Calculated properties

PBEsol predicts that a two-dimensional (2D) nanosheet of ordered AlTe₀.₅Se₀.₅ has a computed band gap of 1.47 eV.
r2SCAN predicts that TaLi₂AsO₆ (P4/m, tetragonal) (same cell size and shape as Li₂TaNbO₆) has a computed smallest direct gap of 1.236 eV.
PET-MAD-S 1.6 (machine-learned potential) gives VTiMoNbSi₄ (Pmm2, orthorhombic) ((010) in-plane biaxial strain of -2.4%) an energy relative to the unstrained cell of 10.10 meV/atom and a mean in-plane stress, positive in tension of -5.418 GPa.
PET-MAD-S 1.6 (machine-learned potential) gives ordered Sn₀.₃₇₅Ge₀.₀₆₂₅Si₀.₅₆₂₅ (R3m, rhombohedral) an elastic constant C44 of 26.29 GPa, a Poisson's ratio (Hill average) of 0.278, a Vickers hardness (empirical estimate) of 4.869 GPa, a longitudinal speed of sound in a polycrystal of 4.990 km/s, a transverse speed of sound in a polycrystal of 2.765 km/s and an elastic Debye temperature of 311.4 K.
PBEsol gives HfZrO4 (I41/a) a computed band gap of 4.28 eV.
r2SCAN predicts that NbLi₅O₅ (C2/m, monoclinic) has a computed smallest direct gap of 3.669 eV.
r2SCAN gives CuCo₈NbTi₂ (Pmm2, orthorhombic) (ε_biax = +2% in the (001) plane, all other strains zero) a mean distance to the nearest neighbour of 2.441 Å, a shortest distance from Co to its first shell of neighbours of 2.322 Å and a longest distance from Co to its first shell of neighbours of 2.774 Å.
PBE predicts that CoMgF₄ (Cmmm, orthorhombic) (remark: doubtful: it includes the strain energy of another functional's geometry) has a formation energy of -2.59 eV per atom.
PBEsol predicts that Ta2Nb3TiC6 (Pm) has a density of states within about 0.4 eV of the Fermi level of 0.335 states/eV per atom.
PBE predicts that Pd₃Fe₂Mn (P2/m, monoclinic) has a density of states within about 0.2 eV of the Fermi level of 0.612 states/eV per atom, a spin polarisation near the Fermi level of -51.35 % and a largest spin moment on one atom of 3.659 μB.
PBE gives BiNa₂SbO₆ (R3, rhombohedral) (ε_biax = +2% in the (0001) plane, all other strains zero) (remark: doubtful) a hole mass (harmonic mean over directions) of 5.715 m_e and an energy relative to the unstrained cell of 7.754 meV/atom.
vdW-DF2 predicts that Ge4SSe3 (Pm) has a computed band gap of 1.23 eV. As measured, GeS0.25Se0.75 (alloy, Pnma) has a band gap of 1.27 eV (nanostructure, diffuse reflectance).
rigid-ion Morse (force field) predicts that SnMg₂GeO₆ (R3, rhombohedral) (remark: without LO-TO splitting) has a highest zone-center phonon of 805 cm⁻¹.
r2SCAN gives NiMnInAl (P4/mmm, tetragonal) a density of states within about 0.2 eV of the Fermi level of 0.451 states/eV per atom, a spin polarisation near the Fermi level of -6.48 % and a largest spin moment on one atom of 3.370 μB.
SevenNet-0 (machine-learned potential) predicts that Ca2ZrTiO6 (P4mm) (remark: doubtful: it relaxed to a cell whose proportions differ from the given one's by over 8%) has a lowest optical phonon at the zone centre (negative if imaginary) of 89.81 cm⁻¹.
GLLB-SC predicts that 2H-tin(IV) sulfide (P3̄m1, trigonal) has a computed smallest direct gap of 2.867 eV. In the lab, it shows a smallest direct gap of 2.88 eV (CdI2 type, single crystal, forbidden direct transitions, optical absorption).
MACE-MPA-0 (machine-learned potential) gives barium iron tantalate (P4/mmm, tetragonal) an elastic constant C44 of 84.39 GPa, a Poisson's ratio (Hill average) of 0.260, a longitudinal speed of sound in a polycrystal of 5.868 km/s, a transverse speed of sound in a polycrystal of 3.344 km/s and an elastic Debye temperature of 459.7 K.
r2SCAN gives Si₇C (P4̄3m, cubic) ((001) in-plane biaxial strain of -3%) a computed band gap of 0.00 eV.
SevenNet-l3i5 (machine-learned potential) predicts that NbCrN₂ (R3̄m, rhombohedral) has a lowest optical phonon at the zone centre (negative if imaginary) of -33.15 cm⁻¹.
r2SCAN predicts that AuSbH4 (Cmmm) (at 4.5 GPa) has a density of states within about 0.2 eV of the Fermi level of 0.174 states/eV per atom.
PBEsol gives 4H-zinc sulphide (remark: without LO-TO splitting) a highest zone-center phonon of 338 cm⁻¹. As measured, ZnS (F-43m) has a highest zone-centre phonon of 277 cm⁻¹ (Raman scattering at room temperature).
HSEsol predicts that a two-dimensional (2D) nanosheet of GeSc₂Te₄ has an electron affinity of 4.27 eV.
SevenNet-0 (machine-learned potential) predicts that PbInLa (I4₁md, tetragonal) has a formation energy of -0.41 eV per atom.
PW91 gives HfN (P63/mmc) (+0.5% biaxial strain in the (0001) plane) a density of states at the Fermi level of 0.272 states/eV per atom.
PBE predicts that CdCa₅O₆ (Cm, monoclinic) (-0.75% strain applied along the [100] axis) has an electron effective mass of 0.43 electron masses.
PBE predicts that LuZrNbAl (Pmm2) has a density of states within about 0.2 eV of the Fermi level of 1.325 states/eV per atom and a mean Fermi velocity of 2.553 10⁵ m/s.
PBE gives Be3La2P4 (P-6m2) (remark: doubtful) a shear modulus (Hill average) of 30.17 GPa, a Young's modulus (Hill average) of 78.62 GPa, an elastic constant C11 of 118.1 GPa, an elastic constant C12 of 58.79 GPa, an elastic constant C13 of 30.31 GPa and an elastic constant C33 of 125.2 GPa.
r2SCAN gives Ge2SbGaTe5 (P3m1) (+1.6% biaxial strain in the (0001) plane) (remark: doubtful) a density of states within about 0.2 eV of the Fermi level of 0.190 states/eV per atom.
PBE predicts that TlAgZrMg (F4̄3m, cubic) has a bulk modulus of 78 GPa.
PET-MAD-S 1.6 (machine-learned potential) gives HgCdK₂F₆ (P4/mmm, tetragonal) (pressurized to 4.5 GPa) a volume of 16.5 Å³ per atom.
WC predicts that Mn₂SrAs₂ (P3̄m1, trigonal) (NSP calculation) has a density of states within about 0.4 eV of the Fermi level of 1.138 states/eV per atom.
HSE06@PBE predicts that AlGa₂YAs₄ (Pm, monoclinic) has a computed band gap of 0.82 eV.